First-principles data

At the DFT-PBEsol level, Au2AgZn (Pm) shows a volume of 16.2 Å³/atom.

Experiment gives IrSn (P63/mmc) a volume of 19.05 Å³/atom (diffraction). According to optB88-vdW, NiAs-type IrSn has a volume of 19.9 Å³/atom.

According to r²SCAN+D4+SOC, Na3Ba3AsSb2 (P-62m) has a volume of 33.7 Å³/atom.

At the DFT-r2SCAN level, LaCo2Ge2 (I4/mmm) shows a volume of 17.0 Å³/atom.

According to rVV10, LaHBrI (R3m) (under 1 GPa) has a volume of 27.0 Å³/atom.

According to HSE06+D3(BJ), As4Se5 (P21/m) (at 3 GPa) has a volume of 23.2 Å³/atom.

At the r²SCAN+D3(BJ)-ATM level, Li2TiTeO6 (R3) shows a volume of 10.5 Å³/atom.

According to DFT-PBEsol, B4PNSb2 (R3m) has a volume of 13.4 Å³/atom.

According to PET-OMAD-S (machine-learned potential), Zr2CuB2 (Cmmm) has a volume of 12.9 Å³/atom.

At the DFT-PBEsol level, ordered ZnS0.8Se0.2 (R3m) shows a volume of 19.8 Å³/atom.

At the EAM (force field) level, ordered W0.2Mo0.8 (C2/m) shows a volume of 15.7 Å³/atom.

According to PET-MAD-S 1.6 (machine-learned potential), Pt3Ag2Cu (P-3m1) (-1% axial strain in the [11-20] direction) has a volume of 15.2 Å³/atom.